MS2 gives 1T-HfSe2 (space group P-3m1) a calculated direct band gap of 1.526 eV. Experiment gives it a smallest direct gap of 2.02 eV (1T, reflectivity). HSE predicts that hexagonal LaCl₃ has a calculated direct band gap of 5.709 eV. In experiments on LaCl3 (P63/m), the band gap is 7.0 eV. PBE0@PBE predicts that K₆Si₂O₇ (space group P2₁/c) (P = 8 GPa) has a calculated direct band gap of 6.874 eV. HSE06@PBE predicts that B4N3P (space group P-6m2) has a calculated direct band gap of 0.378 eV.